Calculated properties

Within r2SCANh, brownmillerite Fe₂Ca₂O₅ is found to have an elastic tensor component C33 of 235 GPa, an elastic tensor component C44 of 71.5 GPa and an elastic tensor component C66 of 67.9 GPa.

orthorhombic cesium gadolinium mercury selenide (CsGdHgSe₃) (Cmcm) was studied in optB88-vdW, where its Gd spin moment equals 6.88 μB.

Within r2SCANh, orthorhombic CuSe₃Br (Pmna) is found to have an orientation-averaged shear modulus G of 11.0 GPa, a polycrystalline elastic modulus E of 28.1 GPa, an orientation-averaged Poisson's ratio of 0.280, an elastic tensor component C11 of 74.5 GPa, an elastic tensor component C12 of 12.5 GPa and an elastic tensor component C13 of 20.5 GPa.

Within BLYP, kosmochlor (CrNaSi₂O₆) is found to have a mean atomic volume of 11.1 Å³/atom. When it is measured, the volume is 10.46 Å³/atom (diffraction).

delta-TaN (Fm3̄m) was studied in optB88-vdW, where its ΔE_f equals -1.02 eV per atom. In the lab, TaN (phase not stated) shows a formation enthalpy of -58.2 kcal/mol (298 K).

Within r²SCAN, monoclinic Li₂SO₄·H₂O (P2₁) (remark: of the electrons alone, at long wavelengths) is found to have an index of refraction of 1.48 and a birefringence magnitude of 0.0312. In the lab, it shows a refractive index of 1.4676 (single crystal, at 1709 nm, greatest principal value, 298 K) and a size of the birefringence of 0.025 (single crystal, at 532 nm).

Within LDA, scheelite-type MoPbO₄ is found to have an electronic dielectric constant of 5.77.

Within r²SCAN, tetragonal ruthenium oxide (RuO₂) (P4₂/mnm) is found to have an a of 4.496 Å. As measured, it has a = 4.51, c = 3.11 Å (tetragonal).

antifluorite Li2S (Fm-3m) was studied in RPBE, where its mean atomic volume equals 16.1 Å³/atom. Experimentally, it has a volume of 15.62 Å³/atom (diffraction).

rock-salt PbSe (Fm3̄m) was studied in GGA-PBE, where its ΔE_f equals -0.56 eV per atom. Experimentally, it has a formation enthalpy of -98.5 kJ/mol (298.15 K).

Within optB88-vdW, A15 GaV₃ (Pm3̄n) is found to have a longitudinal wave velocity v_l of 5.25 km/s, a shear sound velocity of 1.27 km/s and a Debye temperature T_D of 180 K. Experimentally, it has a Debye temperature of 310 K (0 K, calorimetric, argon-quenched from 1250 °C).

Within HSE06, Heusler TiCo₂Si is found to have a magnetization M of 0.50 μB per atom. Experiment gives it a saturation moment per atom of 0.4725 μB (polycrystal, 2 K, SQUID-VSM saturation magnetization).

α-CsCl was studied in HSEsol (remark: without LO-TO splitting), where its highest phonon wavenumber at q = 0 (without LO–TO splitting) equals 95 1/cm. When CsCl (Pm-3m) is measured, the highest zone-centre phonon is 101 cm⁻¹ (film, far-infrared transmission).

Within revPBE, cubic perovskite MnTlCl₃ (Pm3̄m) is found to have an orientation-averaged shear modulus G of 13.7 GPa, a polycrystalline elastic modulus E of 35.3 GPa, an orientation-averaged Poisson's ratio of 0.293, an elastic tensor component C11 of 45.0 GPa, an elastic tensor component C12 of 20.2 GPa and an elastic tensor component C13 of 20.2 GPa.

rhombohedral lithium beryllium fluoride (Li₂BeF₄) (R3̄) was studied in LAK, where its mean atomic volume equals 10.6 Å³/atom. When it is measured, the volume is 10.82 Å³/atom (diffraction).

Within GGA-PBEsol, SiI4 (Pa-3) is found to have a mean atomic volume of 42.4 Å³/atom. In experiments on it, the volume is 42.98 Å³/atom (diffraction).